DFT results

Within PBE, Zr2Ge2SeO (space group P4mm) (at the lattice parameters of Zr2Ge2SO) is found to have an average distance from each atom to its closest neighbor of 2.551 angstrom and an average nearest-neighbor distance at the 5-coordinate Se site of 2.677 angstrom.
NiCu2Zn (space group P4/mmm) was studied in r2SCAN, where its average DOS within approximately ±0.2 eV of the Fermi level equals 0.282 states/eV per atom and its avg. Fermi velocity vF equals 6.408 10⁵ m/s.
Within PBEsol, BaB2SnO6 (space group R-3) is found to have an average volume per atom of 12.9 Å3/atom.
CoCrO4 (space group Cmcm) ((010) in-plane biaxial strain of +1.6%) was studied in MACE-MPA-0 (machine-learned potential), where its average volume per atom equals 13.0 Å3/atom. When unstrained CoCrO4 (Cmcm) is measured, the volume is 11.92 Å³/atom (diffraction).
Within PET-MAD-S 1.6 (machine-learned potential), alpha-BiB3O6 (space group C2) (remark: doubtful: it relaxed to a cell whose proportions differ from the given one's by over 8%) is found to have an average volume per atom of 11.3 Å3/atom. Experimentally, it has a volume of 11.13 Å³/atom (diffraction).
Within PBE, SrAl2SnO6 (space group R32) is found to have a ρ of 5.493 g/cc, an average distance from each atom to its closest neighbor of 1.983 angstrom, a cell length a of 5.317 angstrom, a unit-cell edge length c of 13.20 angstrom and an average nearest-neighbor distance at the 3-coordinate Sn site of 2.064 angstrom.
Within LDA, ZrW2Mo (space group P2/m) (at 10 GPa) is found to have an average DOS within approximately ±0.2 eV of the Fermi level of 0.712 states/eV per atom and an avg. Fermi velocity vF of 5.396 10⁵ m/s.
β-Mg3As2 (space group P-3m1) was studied in r2SCAN, where its ΔHf equals -0.77 eV per atom. In experiments on Mg3As2 (phase not stated), the formation enthalpy is -371.5 kJ/mol (298 K).
Within PBEsol, cubic CdF2 ((001) in-plane biaxial strain of -1.2%) is found to have an εs of 8.3. Experimentally, unstrained CdF2 (Fm-3m) has a static permittivity of 8.33 (300 K, at 0.1-10 MHz).
Ga (space group R-3m) was studied in r2SCAN, where its average DOS within approximately ±0.4 eV of the Fermi level equals 0.221 states/eV per atom.
Al2CS (space group R3m) (uniaxial strain ∥ [1-100]: +1%, transverse dimensions constant) was studied in HSE06@PBE, where its calculated minimum direct band gap equals 2.735 eV.
Ta (space group Im-3m) was studied in AM05, where its average volume per atom equals 17.6 Å3/atom. As measured, Ta (Im-3m) has a volume of 18.01 Å³/atom (diffraction).
Within PBEsol, Mg2CdZnO4 (space group Pm) (+3.38% shear strain between [001] and [010]) (remark: doubtful) is found to have a hole conductivity effective mass (directional harmonic mean) of 0.731 m₀.
Within HSE06@PBE, NaH (space group Fm-3m) ((001) in-plane biaxial strain of -1.5%) is found to have a calculated minimum direct band gap of 5.861 eV.
B20 CoGe (space group P213) was studied in SevenNet-0 (machine-learned potential), where its average volume per atom equals 12.6 Å3/atom.
Within WC, TiPtS2Se2 (space group P-3m1) (at the lattice parameters of SnPtS2Se2) (remark: doubtful) is found to have an average DOS within approximately ±0.2 eV of the Fermi level of 0.223 states/eV per atom.
Within PBE, SnNaTeSe (space group R3m) (P = 8 GPa) is found to have an average volume per atom of 24.5 Å3/atom.
SnGeSiN4 (space group Pm) (+2% biaxial strain in the (001) plane, other dimensions held) was studied in PET-OMAD-S (machine-learned potential), where its strain-induced change in total energy equals 11.58 meV/atom and its ⟨σ∥⟩ (tension positive) equals 6.974 GPa.
Within r2SCAN, HfZr4O10 (space group R-3m) is found to have a ΔHf of -3.70 eV per atom.
Within PBEsol, SrZn13 (space group Fm-3c) ((001) in-plane biaxial strain of -3%) is found to have a calculated band gap of 0.00 eV.
PtCoNi2Si4 (space group Pm) (at the lattice parameters of PtPdNi2Si4) was studied in PBEsol, where its calculated band gap equals 0.00 eV.
Within PBE+D3(BJ), demicheleite-(Br) (BiSBr) (biaxially strained by +3% in the (100) plane, cell otherwise fixed) is found to have a conduction-band effective mass of 0.41 m₀.
Within PBE, a freestanding sheet of Re3S4Se2 (remark: doubtful) is found to have a vacuum work function of 4.03 eV.
Within r2SCAN, LaHg2 (space group P6/mmm) ((0001) in-plane biaxial strain of -1%) is found to have an average volume per atom of 26.5 Å3/atom. As measured, unstrained LaHg2 (P6/mmm) has a volume of 25.83 Å³/atom (diffraction).